Calculated properties

crystal, symmetry, case, measured, method, remark, result
HfWN2, #187, -, -, GGA-PBEsol, -, density of states within about 0.2 eV of the Fermi level 0.162 states/eV per atom; mean Fermi velocity 2.629 10⁵ m/s
L12-ordered Fe3Pt, -, -2% uniaxial deformation along [001], -, GGA-PBEsol, -, density 12.21 g/cm³; mean distance to the nearest neighbour 2.580 Å; shortest distance from Pt to its first shell of neighbours 2.580 Å; longest distance from Pt to its first shell of neighbours 2.619 Å; mean transverse strain 1.018 %
MnCoSn2O6, #146, under biaxial strain of -1.5% in the (0001) plane, -, GGA-PBE, not the ground state, volume 11.8 Å³/atom
CdMn2Te3, P3m1, +2% uniaxial strain along [0001], -, GGA-PBE, -, computed band gap 0.00 eV
Ru2CoNi2Si10, R3m, -, -, MACE-MPA-0 (machine-learned potential), -, bulk modulus 161 GPa
TaNbO5, #10, -2.25% uniaxial deformation along [010], -, SevenNet-l3i5 (machine-learned potential), -, "energy relative to the unstrained cell 2.598 meV/atom; uniaxial stress, positive in tension -2.250 GPa"
Bi4PO4Br, #12, -, -, GGA-PBEsol, -, energy of formation -0.95 eV/atom
bütschliite K2CaC2O6, -, +4.5% uniaxial deformation along [1-100], unstrained K2CaC2O6 (R-3m): volume = 13.83 Å³/atom (diffraction), MACE-MPA-0+D3(BJ) (machine-learned potential), -, volume 14.2 Å³/atom
ScInN2, P3m1, -, -, GGA-PBE, -, lowest optical phonon at the zone centre (negative if imaginary) 120.5 cm⁻¹; mean electronic relative permittivity 6.964; long-wavelength refractive index (mean over directions) 2.639
Ir2NiAgAl4, #65, -, -, GGA-PBE, -, density of states within about 0.2 eV of the Fermi level 0.323 states/eV per atom
ZnSiO3 (zinc metasilicate), #12, -2.25% uniaxial deformation along [010], -, AM05, doubtful, hole mass (harmonic mean over directions) 1.222 m_e
Ga3TeSeS, -, "sheet, +0.75% biaxial strain in its plane", -, GLLB-SC, -, mean electron mass 0.22 m_e
TaNbV, Imma, -0.75% biaxial strain in the (001) plane, -, PET-OMat-S (machine-learned potential), -, "energy relative to the unstrained cell 1.144 meV/atom; mean in-plane stress, positive in tension -1.463 GPa"
wurtzite indium nitride, #186, +3% uniaxial deformation along [0001], unstrained InN (P63mc): volume = 15.39 Å³/atom (diffraction), PET-OMat-S (machine-learned potential), -, volume 16.3 Å³/atom
Al2SbAs, #216, -, -, PET-OMAD-S+D3(BJ) (machine-learned potential), -, energy of formation -0.16 eV/atom
NbS2 (niobium disulfide), -, 2D sheet, -, WC, -, density of states within about 0.2 eV of the Fermi level 0.620 states/eV per atom
K2NaGaP2, Ibam, +3% uniaxial strain along [010], -, GGA-PBE, doubtful, hole mass (harmonic mean over directions) 0.518 m_e
FeZrVO6, #12, -, -, r²SCAN, -, net moment 0.00 μB/atom
Fe2CoNiB4, #6, under biaxial strain of +1% in the (001) plane, -, vdW-DF, -, net moment 0.16 μB/atom
HgV2P4O14, #2, under biaxial strain of -3% in the (010) plane, unstrained HgV2P4O14 (P-1): volume = 12.29 Å³/atom (diffraction), GGA-PBE, doubtful, volume 12.4 Å³/atom
IrAl2, #123, -, -, MACE-MPA-0 (machine-learned potential), without LO-TO splitting, top optical phonon 362 cm-1
HgZnTe2, #12, -, -, PBEsol+D3(BJ), -, volume 27.6 Å³/atom
MgHgO2, P3m1, -, -, GGA-PBEsol, doubtful, transverse speed of sound in a polycrystal 1.482 km/s; elastic Debye temperature 206.4 K
Y4As2O3, P-6m2, -, -, MACE-MPA-0+D3(BJ) (machine-learned potential), -, energy of formation -2.40 eV/atom
SbI3 (antimony triiodide), -, 2D sheet, -, HSE06, -, electron affinity 3.94 eV
PbGeSi4N8, #160, -, -, PET-MAD-S 1.6 (machine-learned potential), -, lowest optical phonon at the zone centre (negative if imaginary) 139.1 cm⁻¹
Sc5Fe2In4, #55, -, -, GGA-PBE, -, energy of formation -0.33 eV/atom
CaTiMoO6, #149, -, -, LDA, -, computed smallest direct gap 2.748 eV
SnSiO4, #31, under biaxial strain of -1.2% in the (001) plane, -, GGA-PBE, -, "energy relative to the unstrained cell 3.473 meV/atom; mean in-plane stress, positive in tension -4.378 GPa"
HfPt3S8, #12, -, -, GGA-PBEsol, -, mean electron mass 0.47 m_e
ZrNbCN, #123, -0.5% uniaxial deformation along [001], -, GGA-PBEsol, without LO-TO splitting, top optical phonon 592 cm-1
NaLiCu2Se2, #71, -, -, GGA-PBEsol, -, volume 25.0 Å³/atom